Calculated properties

Rb3TaO8 (I-42m)
functional: PBEsol
remark: without LO-TO splitting
highest zone-center phonon: 903 cm-1
experiment: highest zone-centre phonon = 831 cm⁻¹ (powder, room-temperature Raman)

Tl2Pb2S3 (C2/m), under biaxial strain of +1% in the (001) plane
functional: r2SCAN+rVV10
lowest optical phonon at the zone centre (negative if imaginary): 37.21 cm⁻¹

Pb5C2Ge2Sn (R3m)
functional: HSE06
density of states within about 0.2 eV of the Fermi level: 0.346 states/eV per atom

ZrS3 (P2_1/m), ε = +2.25% along [100], all other strain components zero
functional: MACE-MPA-0+D3(BJ) (machine-learned potential)
lowest optical phonon at the zone centre (negative if imaginary): 53.97 cm⁻¹

LaIrAl3 (I4mm)
functional: HSE06
density of states within about 0.2 eV of the Fermi level: 0.519 states/eV per atom
shear modulus (Hill average): 36.38 GPa
Young's modulus (Hill average): 96.68 GPa
elastic constant C11: 139.8 GPa
elastic constant C12: 48.98 GPa
elastic constant C13: 81.29 GPa

Zr2Ag3 (P4/nmm)
functional: r2SCAN+SOC
formation energy: -0.08 eV/atom

Ca5Ga (P4/mmm)
functional: r2SCAN
density of states within about 0.2 eV of the Fermi level: 0.893 states/eV per atom
Drude plasma energy (mean over directions): 3.573 eV
Drude plasma energy (in the basal plane): 3.492 eV
Drude plasma energy (along c): 3.731 eV
resistivity times mean free path, ρλ (mean over directions): 19.96 10⁻¹⁶ Ω m²
resistivity times mean free path, ρλ (in the basal plane): 21.98 10⁻¹⁶ Ω m²

Sr2IrH5 (I4mm)
functional: HSE06
volume: 13.9 Å³/atom

Ta4Pd (Fmmm)
functional: r2SCAN
density of states within about 0.2 eV of the Fermi level: 0.958 states/eV per atom

NaGaAs (C2/m)
functional: PET-MAD-S 1.6 (machine-learned potential)
volume: 23.1 Å³/atom

YZrAs2 (R-3m)
functional: r2SCAN
formation energy: -1.57 eV/atom

HfZrPtSe6 (P3m1)
functional: mBEEF
remark: doubtful: it includes the strain energy of another functional's geometry
formation energy: -1.07 eV/atom